Simulation summary

Sr2Zn3Ga4Si (space group No. 115), -0.8% (001) biaxial strain
functional: PBEsol
mean atomic volume: 19 Å^3/atom

URh2Si2 (space group Fmmm), +1.5% biaxial strain in the (110) plane
functional: SevenNet-l3i5 (machine-learned potential)
mean atomic volume: 17 Å^3/atom
measured: unstrained URh2Si2 (I4/mmm): volume = 16.10 Å³/atom (diffraction)

MgLu3Rh3Cu2 (space group No. 38), +0.8% (001) biaxial strain
functional: PET-OMat-S (machine-learned potential)
mean atomic volume: 18 Å^3/atom

SrClI (space group No. 12)
functional: vdW-DF2
mean atomic volume: 39 Å^3/atom

V3PtB4 (space group Pmmm), -3% biaxial strain in the (001) plane
functional: PBEsol
mean atomic volume: 9 Å^3/atom

Mg2Zn5STe6 (space group No. 8)
functional: r²SCAN
mean atomic volume: 28 Å^3/atom

Ba2SnO2Te2 (space group P21/m)
functional: SevenNet-0 (machine-learned potential)
mean atomic volume: 36 Å^3/atom

C12H10Cl2HgN2O4 (space group No. 2)
functional: HSE06+D3(BJ)
mean atomic volume: 11 Å^3/atom
measured: volume = 11.63 Å³/atom (298 K, diffraction)

Cs4Au2PBi (space group Amm2)
functional: PBEsol
mean atomic volume: 38 Å^3/atom

Zr2Ti2Ag (space group No. 65)
functional: PBEsol
mean atomic volume: 19 Å^3/atom

Y2AuCu (space group Pmc21)
functional: PBEsol
mean atomic volume: 22 Å^3/atom

LaFeIrSi2 (space group No. 22), I-4m2 ordered phase
functional: PBEsol
mean atomic volume: 17 Å^3/atom